First-principles data

Q: What does LDA give for Cs2Pb2Br3Cl3 (space group Cm) (remark: doubtful: it relaxed to a cell whose proportions differ from the given one's by over 8%)?
A: The incompressibility is 25 GPa.

Task: estimate the PBEsol result for Be2Zn3S3Te2 (space group R3m).
Answer: formation enthalpy -0.60 eV per atom

Q: What does evGW0@PBEsol give for AgScO2 (space group P63/mmc)?
A: The calculated band-gap energy is 3.76 eV.
Measurements on AgScO2 (R-3m) find an optical gap of 3.8 eV (powder, diffuse reflectance).

Q: What does r2SCAN+D3(BJ) give for InGa3Te3Se (space group P3m1)?
A: The wavenumber of the lowest-lying optical phonon at the Brillouin zone centre (negative if imaginary) is 16.47 1/cm.